RbZn2(HPO4)(PO4) (P-1): theory against experiment

Volume: calculated: DFT (r2SCAN) 14.84 Å³/atom | lab: 14.92 Å³/atom (298 K, diffraction)
Density: calculated: DFT (r2SCAN) 3.25 g/cm³ | lab: 3.253 g/cm³ (single crystal, 293 K, X-ray density, single-crystal X-ray diffraction)